Simulation summary

With DFT-PBEsol, we obtain for CaMgTa4O10 (Amm2) (remark: doubtful: the gap is so narrow that the bands may be crossed or inverted) a theoretical smallest direct gap of 0.751 eV. With DD-r²SCANH, we obtain for indium monosulfide (InS) (Pnnm) a theoretical smallest direct gap of 2.719 eV. Experiment gives it a smallest direct gap of 2.58 eV (orthorhombic, single crystal, 10 K, optical absorption). Calculations on La2OSeF2 (R-3m) (under 16 GPa pressure) with AM05 yield a theoretical smallest direct gap of 3.299 eV. With DFT-HSE06, we obtain for Mg2HgC3N6 (C2/m) a theoretical smallest direct gap of 3.003 eV. With r²SCANh, we obtain for anti-La2O3-type magnesium nitride (biaxially strained by -3% in the (11-20) plane) a theoretical smallest direct gap of 3.178 eV. In the lab, unstrained Mg3N2 (Ia-3) shows a band gap of 2.8 eV. Calculations on CsKTeF6 (P312) (under +1.2% shear between [0001] and [11-20]) with DD-RSH-CAM yield a theoretical smallest direct gap of 8.468 eV and a median energy of optical transitions of 15.83 eV. Calculations on Pb2ScBiO6 (Fm-3m) (on the lattice of Ba2ScBiO6) with DFT-PBEsol yield a theoretical smallest direct gap of 1.764 eV. Calculations on Na4CdAs2 (R-3m) (biaxially strained by +2.4% in the (0001) plane) with GW (G0W0@r²SCAN) yield a theoretical smallest direct gap of 1.579 eV. Calculations on carbon dioxide (CO2) (P4_2/mnm) with HSE06+D3 yield a theoretical smallest direct gap of 8.740 eV and a hole effective mass (harmonic mean over directions) of 3.396 mₑ. Calculations on Sn2S3Se (P-1) with HSE06+D3(BJ) yield a theoretical smallest direct gap of 1.741 eV. With rev-vdW-DF2, we obtain for Ba2CdBr6 (P-31m) a theoretical smallest direct gap of 2.868 eV. Calculations on vacancy-ordered double perovskite Cs2PtCl6 (Fm-3m) (-0.8% uniaxial strain along [110]) with GW (G0W0@r²SCAN) yield a theoretical smallest direct gap of 4.527 eV. As measured, unstrained Cs2PtCl6 (Fm-3m) has an optical gap of 2.16 eV (powder). With rev-vdW-DF2, we obtain for Hf2Pt2S3Se5 (P3m1) (uniaxial [1-100] strain of -1%) (remark: doubtful: the gap is so narrow that the bands may be crossed or inverted) a theoretical smallest direct gap of 0.870 eV. Calculations on Li2WS4 (I-42m) with DD-RSH-CAM yield a theoretical smallest direct gap of 3.735 eV. Calculations on MgCd3Zn2Se6 (Cm) with DFT-HSE06 (remark: doubtful: the differences between the cells may be largely numerical noise or rounding) yield a theoretical smallest direct gap of 1.963 eV. Calculations on copper aluminum diselenide (CuAlSe2) (R3m) with PBE0 yield a theoretical smallest direct gap of 0.866 eV. In the lab, CuAlSe2 (chalcopyrite, I-42d) shows a band gap of 2.7 eV (direct). Calculations on Cd7HgS7Se (R3m) with DFT-HSE06 yield a theoretical smallest direct gap of 1.114 eV. With DFT-HSE06, we obtain for CaPbSn2O6 (Pmm2) a theoretical smallest direct gap of 3.916 eV. With HSE06+D3(BJ), we obtain for AgS2TaO7 (Cmcm) a theoretical smallest direct gap of 3.598 eV and a median energy of optical transitions of 9.296 eV. Calculations on Li3RhH6 (C2/m) with DFT-PBEsol yield a theoretical smallest direct gap of 3.559 eV. Calculations on 4H-silicon carbide with evGW@r²SCAN yield a theoretical smallest direct gap of 4.724 eV. Measurements on SiC (cubic, F-43m) find a smallest direct gap of 6.0 eV (300 K). With DFT-HSE06, we obtain for NaAg3HfTe4 (P-43m) a theoretical smallest direct gap of 2.995 eV and a hole effective mass (harmonic mean over directions) of 0.514 mₑ. Calculations on Pb5CdS3Te3 (P3m1) with DFT-r2SCAN yield a theoretical smallest direct gap of 0.578 eV. With DFT-r2SCAN, we obtain for lithium disulfide (LiS) (P6_3/mmc) a theoretical smallest direct gap of 1.465 eV.